First-principles data

- CoAgAl3 (space group P3m1), on the lattice of CoCuAl3: GGA-PBEsol resistivity at 300 K 6 μΩ cm
- OsO2 (space group P42/mnm): r²SCAN resistivity at 300 K 19 μΩ cm [experiment: resistivity = 60 μΩ cm (single crystal, 300 K, approximate value)]
- rock-salt TiN (space group Fm-3m): GGA-PBEsol resistivity at 300 K 14 μΩ cm [experiment: resistivity = 21.7 μΩ cm (face-centred cubic)]
- trigonal VNbCN (space group P3m1, trigonal): r²SCAN resistivity at 300 K 29 μΩ cm
- hexagonal close-packed Sr: GGA-PBEsol (remark: doubtful) resistivity at 300 K 28 μΩ cm [experiment: Sr (fcc, Fm-3m): resistivity = 13.5 μΩ cm (300 K)]
- AlCu (space group P-6m2): GGA-PBEsol resistivity at 300 K 8 μΩ cm [experiment: AlCu (C2/m): resistivity = 8.7 μΩ cm (295 K)]
- AlB2-type LuB2 (space group P6/mmm): GGA-PBEsol (remark: doubtful) resistivity at 300 K 10 μΩ cm
- trigonal AgCuGa (space group P3m1, trigonal): GGA-PBEsol resistivity at 300 K 9 μΩ cm